Simulation summary

When Al (Fm-3m) at ambient pressure is measured, the volume is 16.41 Å³/atom (diffraction).
Task: estimate the PBEsol result for alpha-aluminium (at 12 GPa).
Answer: volume per atom 14.5 A^3/atom

Experiment gives CsCl (Pm-3m) a volume of 34.84 Å³/atom (diffraction).
Task: estimate the PBE result for alpha-caesium chloride.
Answer: volume per atom 35.0 A^3/atom

In experiments on unstrained Sn (Fd-3m), the volume is 34.19 Å³/atom (diffraction).
Task: estimate the SevenNet-l3i5 (machine-learned potential) result for α-elemental tin (+1.2% equibiaxial strain in (111)).
Answer: volume per atom 37.1 A^3/atom

Task: estimate the PET-OMAD-S (machine-learned potential) result for Ti2FeRe (P4/mmm).
Answer: volume per atom 13.7 A^3/atom

Task: estimate the r²SCAN result for gamma-TiAl (P4/mmm) (+1.5% biaxial strain in the (001) plane).
Answer: volume per atom 16.3 A^3/atom

In experiments on KLaO2 (R-3m), the volume is 18.49 Å³/atom (diffraction).
Q: What does PET-MAD-S 1.6 (machine-learned potential) give for KLaO2 (R-3m)?
A: The volume per atom is 18.5 A^3/atom.

When unstrained SrSe (Fm-3m) is measured, the volume is 30.23 Å³/atom (diffraction).
Q: What does PET-OMat-S (machine-learned potential) give for rock-salt strontium monoselenide (Fm-3m) (+3% equibiaxial strain in (001))?
A: The volume per atom is 32.9 A^3/atom.

Q: What does PBEsol give for Mo2TaC2N (P-3m1)?
A: The volume per atom is 10.4 A^3/atom.

Experimentally, unstrained K3AuO (Pm-3m) has a volume of 28.78 Å³/atom (diffraction).
Task: estimate the MACE-MPA-0+D3(BJ) (machine-learned potential) result for cubic antiperovskite potassium auride oxide (-1% equibiaxial strain in (001)).
Answer: volume per atom 27.2 A^3/atom

Q: What does PET-MAD-S 1.6 (machine-learned potential) give for GeSiC2 (R3m)?
A: The volume per atom is 11.5 A^3/atom.

Experiment gives VB2 (P6/mmm) at ambient pressure a volume of 7.93 Å³/atom (295 K, diffraction).
Task: estimate the PBEsol result for hexagonal vanadium diboride (at 15 GPa).
Answer: volume per atom 7.3 A^3/atom

Q: What does PET-OMat-S (machine-learned potential) give for Hf3TiN4 (Pm-3m)?
A: The volume per atom is 11.2 A^3/atom.

As measured, LiGa (Fd-3m) has a volume of 14.54 Å³/atom (diffraction).
Task: estimate the PBE result for NaTl-type LiGa.
Answer: volume per atom 15.3 A^3/atom

Measurements on YAl2Si2 (P-3m1) find a volume of 20.06 Å³/atom (diffraction).
Q: What does PBEsol give for YAl2Si2 (P-3m1)?
A: The volume per atom is 19.6 A^3/atom.

Task: estimate the PET-OMat-S+D3(BJ) (machine-learned potential) result for SiSn (P-6m2).
Answer: volume per atom 27.0 A^3/atom

Task: estimate the LDA result for GaBP2 (P3m1) (at 1.5 GPa).
Answer: volume per atom 15.1 A^3/atom